{"formula": "Zr2TiAl3", "sg": "P63/mmc, no. 194", "xc": "r2SCAN meta-GGA", "closest Al–Al contact distance [Å]": 2.63, "minimum Ti–Al interatomic distance [Å]": 2.71, "minimum Zr–Al interatomic distance [Å]": 3.05}
{"formula": "CaAu8Zn2", "sg": "C2/m, no. 12", "xc": "r2SCAN meta-GGA", "average interband contribution to Im(ε) in the 800–2500 nm range": 55}
{"formula": "BaNi2S3", "sg": "P41212, no. 92", "xc": "HSE06 hybrid DFT", "computed direct band gap [eV]": 2.41, "computed electronic band gap Eg with SOC included [eV]": 2.12}
{"formula": "Sr2PO3N", "sg": "Pnma, no. 62", "xc": "r2SCAN meta-GGA", "energy offset between the first and second valence bands [eV]": 0.00}
{"formula": "PbBeF4", "sg": "Pnma, no. 62", "experiment": "volume 12.91 Å³/atom (diffraction)", "xc": "r2SCAN+rVV10", "cell volume per atom [Å³ per atom]": 13.6}
{"formula": "LaW2Ge2C", "sg": "P4/mmm, no. 123", "xc": "r2SCAN meta-GGA", "wavelength of the reflectance dip [nm]": 440, "reflectance at the local minimum of the reflection spectrum [%]": 40}
{"formula": "YTa2Ga2", "sg": "I4/mmm, no. 139", "xc": "r2SCAN meta-GGA", "average interband contribution to Im(ε) in the 800–2500 nm range": 17}
{"formula": "Ca5Ga2Ge5", "sg": "C2/m", "xc": "r2SCAN meta-GGA", "density of electronic states at εF [per eV per atom]": 0.32}
{"formula": "C14H8S2", "sg": "P21/c, no. 14", "xc": "r2SCAN+rVV10 shifted to the HSE06 gap", "photon energy hν at the 1 per micron onset of direct absorption [eV]": 3.38, "computed absorption onset relative to the band gap [eV]": 0.01, "photon energy hν at the 10 per micron onset of direct absorption [eV]": 3.48, "direct optical absorption coefficient α at λ = 589 nm [per μm]": 0.00, "limiting efficiency of a 0.5-micrometre-thick solar cell based on the direct absorption spectrum [%]": 1.8}
{"formula": "SrPd2Au10", "sg": "Fmmm, no. 69", "xc": "r2SCAN meta-GGA", "bare conduction-electron plasma energy Ep [eV]": 4.87, "lowest of the three principal unscreened plasma energies [eV]": 4.17, "plasmonic FOM (−Re ε/Im ε) at 633 nm": 0.44, "solar absorptivity of the opaque material [%]": 36, "T_lum (film thickness 10 nm) [%]": 32, "energy width ΔE of the hyperbolic window [eV]": 0.00}
{"formula": "Ba2TaVO6", "sg": "I4/mmm, no. 139", "xc": "r2SCAN+SOC", "μ_orb of V (spins ∥ c) [Bohr magnetons]": 0.000, "μ_orb of V (spins ∥ a) [Bohr magnetons]": -0.061}
{"formula": "calcium ferrite-type CaAl2O4", "sg": "Pnma", "xc": "HSE06 hybrid DFT", "computed direct band gap [eV]": 6.75, "computed electronic band gap Eg with SOC included [eV]": 6.75}
{"formula": "LaSc4Al5", "sg": "P4/mmm, no. 123", "xc": "r2SCAN meta-GGA", "remark": "metallic, and in good metals electrons carry most of the heat", "B/G": 1.82, "longitudinal speed of sound [km s⁻¹]": 5.90, "vt [km s⁻¹]": 3.33, "mean sound speed [km s⁻¹]": 3.70, "characteristic Debye temperature Θ [K]": 401, "minimum phonon thermal conductivity [W/mK]": 0.93}
{"formula": "Sc5RuPt4", "sg": "P4/mmm, no. 123", "xc": "r2SCAN meta-GGA", "minimum Sc–Ru interatomic distance [Å]": 2.77, "minimum Sc–Pt interatomic distance [Å]": 2.82}
{"formula": "C13H13FO4", "sg": "P21, no. 4", "xc": "r2SCAN+rVV10", "energy offset between the first and second valence bands [eV]": 0.00}
{"formula": "BiInMoO6", "sg": "P-31c, no. 163", "xc": "r2SCAN shifted to the HSE06 gap", "computed absorption onset relative to the band gap [eV]": 0.86, "photon energy hν at the 10 per micron onset of direct absorption [eV]": 2.74, "direct optical absorption coefficient α at λ = 589 nm [per μm]": 0.15, "limiting efficiency of a 0.5-micrometre-thick solar cell based on the direct absorption spectrum [%]": 9.1}